Simulation summary

- Pb₃S₂Te [P3̄m1, trigonal], Se incorporated on the Te sublattice, 1 out of 4: LAK (remark: doubtful: it includes the strain energy of another functional's geometry) substitution energy -0.47 eV
- C40 NbSi2 [P6222], (0001) surface, 6.6 Å film: GGA-PBE density of states within about 0.2 eV of the Fermi level 0.931 states/eV per atom
- wurtzite indium antimonide (101̄0) surface [P6₃mc, hexagonal], film 4.0 angstroms in thickness: GGA-PBEsol ionization potential 4.85 eV [experiment: InSb (F-43m): ionisation energy = 4.8 eV (photoemission threshold)]
- W₂Nb₂SeS₃Te₄ [P3m1, trigonal]: r²SCAN+rVV10+SOC (remark: doubtful: it includes the strain energy of another functional's geometry) energy of mixing from WNbS2Te2 and WNbSe2Te2 in the P3m1 structure 6.853 meV/atom
- manganese(II) metaphosphate [P3̄1m, trigonal]: GGA-PBE largest spin moment on one atom 4.904 μB
- Ta5NbN3 [Cm], O substituting for N (site 2 of 2), 1 in 9: SevenNet-l3i5 (machine-learned potential) substitution energy -0.02 eV
- aluminum arsenide (110) surface, film 6.1 angstroms in thickness: PBE+D3(BJ) electron affinity 5.04 eV [experiment: AlAs (F-43m): electron affinity = 3.5 eV (approximate value)]
- Y₃Al₂InN₆ [P3m1, trigonal]: r²SCAN (remark: doubtful: it includes the strain energy of another functional's geometry) energy of mixing from YAlN2 and YInN2 in the P3m1 structure 19.01 meV/atom
- hexagonal germanium dioxide (0001) surface, film 7.7 angstroms in thickness: GGA-PBE ionization potential 8.21 eV
- SrPtAs [P6₃/mmc, hexagonal]: RPBE density of states within about 0.4 eV of the Fermi level 0.528 states/eV per atom
- Sb₂SeTe₂ [Pm, monoclinic], 2D sheet, 2 monolayers: PBE+D3(BJ) (remark: doubtful) electron affinity 4.60 eV
- Hf₂ZrS₄Te₂ [C2/m, monoclinic], 2D sheet, 2 monolayers: PBE+D3(BJ) (remark: doubtful: the gap is so narrow that the bands may be inverted) hole mass (harmonic mean over directions) 0.216 m_e
- GdLuO₃ [P3m1, trigonal]: HSE06 calculated widest gap near the Fermi level 5.843 eV, calculated gap between filled and empty levels 5.843 eV, largest spin moment on one atom 6.841 μB
- cubic gallium nitride (110) surface, film 11.0 angstroms in thickness: PBE0@PBE calculated band gap 3.61 eV [experiment: bulk GaN (zincblende, F-43m): band gap = 3.3 eV (0 K, direct)]
- InN [F-43m], (110) surface, 8.8 Å film: r²SCAN surface energy 1.53 J/m2
- rhenium ditelluride [Pa3̄, cubic]: GGA-PBE (remark: doubtful) density of states within about 0.4 eV of the Fermi level 0.986 states/eV per atom
- AgCuIn₄ (100) surface [I422, tetragonal], film 6.8 angstroms in thickness: GGA-PBEsol (remark: doubtful) density of states within about 0.2 eV of the Fermi level 0.414 states/eV per atom
- WMoS2Se2 [P-6m2]: PBE0 (remark: doubtful: the step to a band edge, which was taken from another method's bands, may not hold here) calculated widest gap near the Fermi level 1.800 eV, calculated gap between filled and empty levels 1.800 eV [experiment: WMoS2Se2 (alloy, P63/mmc): optical gap = 1.74 eV (nanostructure, UV-Vis absorbance)]
- MoFe₂B₄ (001) surface [Immm, orthorhombic], film 12.5 angstroms in thickness: SevenNet-0 (machine-learned potential) surface energy 2.29 J/m2
- Si5CGe4 [R3m], (11-20) surface, 7.5 Å film: GGA-PBEsol mean distance to the nearest neighbour 2.247 Å, distance between the film's outermost nuclei 6.783 Å, shortest distance between two atoms 1.876 Å
- wurtzite copper(I) chloride (112̄0) surface, film 5.7 angstroms in thickness: CHGNet 0.3.0 (machine-learned potential) surface energy -0.07 J/m2
- rock-salt magnesium sulfide (001) surface [Fm3̄m, cubic], film 15.5 angstroms in thickness: HSE06@PBE calculated band gap 3.89 eV
- fcc titanium (110) surface, film 7.2 angstroms in thickness: GGA-PBEsol mean distance to the nearest neighbour 2.774 Å, distance between the film's outermost nuclei 5.505 Å, shortest distance between two atoms 2.753 Å
- Ga₃AlAs₄ (010) surface [Cm, monoclinic], film 4.0 angstroms in thickness: LDA ionization potential 5.78 eV
- Lu₂Sc₂AsP₃ [I4/mmm, tetragonal]: PET-MAD-S 1.6 (machine-learned potential) formation energy -1.74 eV/atom
- CoAuCuIn [F4̄3m, cubic], Al incorporated on the Au sublattice, doped with 12.5% aluminum: GGA-PBE (remark: doubtful) spin polarisation near the Fermi level -39.57 %, net spin moment of the cell 5.02 μB, largest spin moment on one atom 0.898 μB
- RuIrSi2 [P4/mmm], In substituting for Ir, 1 in 8: LDA (remark: doubtful: the cell's symmetry or starting geometry may have kept it from a lower structure) density of states within about 0.4 eV of the Fermi level 0.645 states/eV per atom
- magnesium metavanadate [Amm2, orthorhombic]: r²SCAN formation energy -2.60 eV/atom [experiment: MgV2O6 (C2/m): formation enthalpy = -526.19 kcal/mol, or -2.5353 eV/atom (298 K)]
- FeCo₂Ni₃ (100) surface [C2/m, monoclinic], film 8.0 angstroms in thickness: LDA density of states within about 0.2 eV of the Fermi level 1.178 states/eV per atom, spin polarisation near the Fermi level -73.52 %, largest spin moment on one atom 2.712 μB
- Si₂CGe (010) surface [Cm, monoclinic], film 3.4 angstroms in thickness: LDA ionization potential 4.98 eV
- CoAg [P-6m2], (11-20) surface, 8.0 Å film: GGA-PBEsol mean distance to the nearest neighbour 2.434 Å, distance between the film's outermost nuclei 7.079 Å, shortest distance between two atoms 2.213 Å
- W₂SSe₃ [P2/m, monoclinic], 2D sheet, 1 monolayer: PBE+D3(BJ) electron effective mass 0.48 m_e